Calculations on NbTi$_{3}$O$_{8}$ in C222, orthorhombic (+1% isotropic strain within the (001) plane) with PBEsol yield a maximum site-projected spin moment of 0.000 Bohr magnetons. With PBEsol, we obtain for ordered Ba$_{0.5}$Sr$_{0.5}$ZrO$_{3}$ in Imm2, orthorhombic a unit-cell parameter a of 5.860 Å, a cell length b of 8.240 Å, a lattice constant c of 5.874 Å, a density ρ of 5.894 g/cc, an average nearest-neighbour interatomic distance of 2.191 Å and a shortest Ba–neighbor distance in the first coordination shell of 2.648 Å. With LDA, we obtain for hexagonal NiSe in P63/mmc (remark: doubtful: it includes the strain energy of another functional's geometry) an E$_{form}$ of -0.3 eV atom⁻¹. Experiment gives NiSe (phase not stated) a formation enthalpy of -14.1 kcal/mol (298 K). Calculations on Li13Sn5 in P-3m1 with LDA yield a near-Fermi-level density of states (DOS, window half-width ≈ 0.4 eV) of 0.182 states/eV per atom. Calculations on SrCaO2 in P-6m2 (+1% uniaxial strain along [1-100]) with WC yield a hole effective mass m$_{h}$* harmonically averaged over directions of 0.799 m₀. With HSE06@PBE, we obtain for SnGe2N4 in Imma a calculated direct band gap of 1.865 eV. With MACE-MPA-0 (machine-learned potential), we obtain for RuNiAgAl2 in I4mm an atomic volume of 14 Å3/atom. Calculations on TaNbCN in R3m with PBE yield a near-Fermi-level density of states (DOS, window half-width ≈ 0.2 eV) of 0.304 states/eV per atom and an average electron speed at the Fermi level of 7.740 10⁵ m/s. Calculations on ζ′-Au$_{5}$Sn with PW91 yield an E$_{form}$ of -0.1 eV atom⁻¹. Experimentally, it has a formation enthalpy of -34.8 kJ/mol (ζ′, hcp). Calculations on ordered Si$_{0.5}$Ge$_{0.5}$ in R$\bar{3}$m, rhombohedral (+1.5% isotropic strain within the (0001) plane) with LAK yield an electron effective mass m* of 0.11 m₀. Calculations on AlB2-type niobium diboride (under uniaxial strain of +2% in the [0001] direction, other dimensions fixed) with rev-vdW-DF2 yield a near-Fermi-level density of states (DOS, window half-width ≈ 0.2 eV) of 0.351 states/eV per atom and an average electron speed at the Fermi level of 8.196 10⁵ m/s. With PBE, we obtain for ordered Ta$_{0.25}$Nb$_{0.75}$As$_{0.5}$P$_{0.5}$ in Cm, monoclinic an E$_{form}$ of -0.8 eV atom⁻¹. With MACE-MPA-0 (machine-learned potential), we obtain for Au$_{3}$Cu$_{3}$Sn$_{5}$Sb in P3m1, trigonal an atomic volume of 22 Å3/atom. With PBEsol, we obtain for WS2 in P21/c (-3% uniaxial strain along [001], other dimensions held) (remark: doubtful) a distance from sulfur to the furthest atom in its first coordination sphere of 2.643 Å. With r²SCAN, we obtain for Th$_{2}$SbN$_{2}$ in I4/mmm, tetragonal ((001) biaxial strain, ε$_{∥}$ = -3%, ε$_{⊥}$ = 0) a near-Fermi-level density of states (DOS, window half-width ≈ 0.2 eV) of 0.181 states/eV per atom, a total energy per atom referenced to zero strain of 30.92 meV per atom and an average in-plane normal stress (+ tensile, − compressive) of -7.681 GPa. With vdW-DF2, we obtain for PbTiCl$_{6}$ in R3, rhombohedral an E$_{form}$ of -1.9 eV atom⁻¹. Calculations on ordered TaNbCTe$_{0.5}$S$_{0.5}$ in Pmm2, orthorhombic (+2% strain applied along the [010] axis) with PBE yield an atomic volume of 15 Å3/atom. With RPBE, we obtain for platinum manganese (MnPt) in P4/mmm, tetragonal a calculated bandgap energy of 0.0 eV. In the lab, it shows a band gap of 0 eV (metallic, no gap). Calculations on HfW$_{2}$VN$_{2}$ in P4mm, tetragonal (pressure: 2 GPa) with PBE yield a near-Fermi-level density of states (DOS, window half-width ≈ 0.2 eV) of 0.404 states/eV per atom. Calculations on ordered HgSe$_{0.75}$Te$_{0.25}$ in P3m1, trigonal with Stillinger-Weber (force field) yield a lowest optical-branch frequency at the BZ center (negative for an imaginary mode) of 28.85 cm-1. Calculations on fcc Fe in Fm-3m with PBE (remark: not the ground state) yield a magnetic moment per atom of 1.1 Bohr magnetons per atom. In experiments on Fe (fcc, Fm-3m), the saturation moment per atom is 2.5 μB (film, metastable fcc, epitaxial, high-spin, lattice constant 3.65 A). Calculations on 2H-tungsten diselenide in P6$_{3}$/mmc, hexagonal with PET-OMat-S+D3(BJ) (machine-learned potential) (remark: without LO-TO splitting) yield a highest-frequency Γ mode without LO–TO splitting of 305 cm-1. In the lab, it shows a highest zone-centre phonon of 310 cm⁻¹ (resonant Raman scattering). With HSE06+D3(BJ)-ATM, we obtain for Ca$_{3}$SiS in P3m1, trigonal a calculated bandgap energy of 1.4 eV. With PBE, we obtain for Ca3Ag3P2Bi in P-6 an E$_{form}$ of -0.7 eV atom⁻¹. Calculations on TiMoHf$_{2}$ in Fm$\bar{3}$m, cubic with PET-OMat-S (machine-learned potential) yield a lowest optical-branch frequency at the BZ center (negative for an imaginary mode) of -54.24 cm-1. With r²SCAN, we obtain for B2 lithium auride (+2% isotropic strain within the (111) plane) (remark: doubtful) an atomic volume of 15 Å3/atom. Calculations on γ-tellurium dioxide in P2$_{1}$2$_{1}$2$_{1}$, orthorhombic ((001) biaxial strain, ε$_{∥}$ = +1.5%, ε$_{⊥}$ = 0) with PBE yield an average nearest-neighbour interatomic distance of 1.898 Å, a shortest O–neighbor distance in the first coordination shell of 1.881 Å and a distance from oxygen to the furthest atom in its first coordination sphere of 2.107 Å. With PBEsol, we obtain for brannerite-type cadmium metavanadate in C2/m, monoclinic (+2% isotropic strain within the (010) plane) a hole effective mass m$_{h}$* harmonically averaged over directions of 1.178 m₀, a total energy per atom referenced to zero strain of 3.113 meV per atom and an average in-plane normal stress (+ tensile, − compressive) of 2.076 GPa. With PBE+D3(BJ), we obtain for Zr2Se3Te in Cm (+1% biaxial strain in the (100) plane) a near-Fermi-level density of states (DOS, window half-width ≈ 0.2 eV) of 0.125 states/eV per atom, a total energy per atom referenced to zero strain of 1.554 meV per atom and an average in-plane normal stress (+ tensile, − compressive) of 1.030 GPa. With GW (G0W0@PBE), we obtain for CsKHfF$_{6}$ in P3m1, trigonal a calculated bandgap energy of 10.6 eV. Calculations on RuIr in Cmmm, orthorhombic with PBE yield a near-Fermi-level density of states (DOS, window half-width ≈ 0.2 eV) of 1.477 states/eV per atom, an average electron speed at the Fermi level of 4.813 10⁵ m/s, a spin polarisation in the vicinity of the Fermi level of -23.21 % and a maximum site-projected spin moment of 0.684 Bohr magnetons. Calculations on W$_{2}$TeO$_{9}$ in Imma, orthorhombic (Imma-ordered, unlike-pair fraction 67%) with PBE yield an E$_{form}$ of -1.7 eV atom⁻¹.